Computed values

crystal & space group & system & method & remark & result & observed \\
\hline
AlCr$_3$O$_4$Cl$_4$ & Amm2, no. 38 & two-dimensional (2D) nanosheet, 2-layer slab & LDA & doubtful & ionization energy 5.65 eV & - \\
AlAg(10$\bar{1}$1) surface & R$\bar{3}$m, no. 166 & 7.7 Å slab & PBE+D3 & - & work function 4.13 eV & - \\
hydrophilite (CaCl$_2$) & - & Se-for-Cl substitution, site fraction 1/16 & PET-OMat-S+D3(BJ) (machine-learned potential) & - & substitution energy 3.35 eV & - \\
NiRuSi$_4$ & P4/mmm, no. 123 & - & PW91 & - & density of states within about 0.2 eV of the Fermi level 0.355 states/eV per atom & - \\
GaIn$_5$As$_2$PSb$_3$ & Pm, no. 6 & - & PBEsol & - & mean distance from As to its 4 nearest neighbours 2.635 Å; mean distance from P to its 4 nearest neighbours 2.588 Å & - \\
theta-Al2O3 & C2/m & (001) surface, 5.5 Å film & PBE & - & calculated band gap 3.00 eV & bulk Al2O3 (θ, C2/m): band gap 7.4 eV \\
V$_2$CN & P4/mmm, no. 123 & - & PBEsol & - & density of states within about 0.4 eV of the Fermi level 0.666 states/eV per atom & - \\
ordered In$_{0.5}$Ga$_{0.5}$N(010) surface & Cm, no. 8 & 15.1 Å slab & HSE06@PBE & - & calculated band gap 1.78 eV & In0.5Ga0.5N (alloy, wurtzite, P63mc): band gap 1.75 eV (film, 295 K, optical absorption) \\